Calculated properties

1. GaTe, Si substituting for Ga (site 2 of 3) in a sheet, 5.56% Si: PBEsol WF 3.78 eV
2. Zn$_{2}$PBr (R3m), two-dimensional (2D) nanosheet, 3 layers: PBE+D3(BJ) (remark: doubtful) WF 4.12 eV
3. ScNbSi2 (Pmn21), (100) surface, 5.5 Å film: MS2 WF 3.84 eV
4. PtNiGe$_{2}$ (P2$_{1}$/m), (010) facet, 3.6 Å film: r2SCAN WF 5.07 eV
5. TaWS$_{2}$Se$_{2}$ (Pm), two-dimensional (2D) nanosheet, 2 layers: r2SCAN+rVV10 (remark: doubtful) WF 5.69 eV
6. D022 TiAl3 (I4/mmm), (100) surface, 3.8 Å film: LDA WF 4.43 eV
7. PtNiAl$_{2}$ (I4/mmm), (100) facet, 6.2 Å film: LDA WF 4.88 eV
8. Cu$_{2}$GaBi (P$\bar{6}$m2), (11$\bar{2}$0) facet, 4.1 Å film: PBEsol WF 4.24 eV
9. SrAl$_{4}$ (I4/mmm), (100) facet, 4.4 Å film: PBE+D3 WF 3.74 eV [measured: SrAl4 (body-centred tetragonal, I4/mmm): work function 3.05 eV (film, (001) face, UPS secondary electron cutoff)]
10. γ-molybdenum monocarbide, (11$\bar{2}$0) facet, 4.3 Å film: r2SCAN WF 4.25 eV [measured: MoC (phase not stated): work function 3.8 eV]
11. Ti$_{2}$W$_{3}$ (C2/m), (100) facet, 12.9 Å film: PBEsol WF 4.40 eV
12. TaTiRu$_{2}$ (P4/mmm), (110) facet, 8.8 Å film: PBE WF 4.56 eV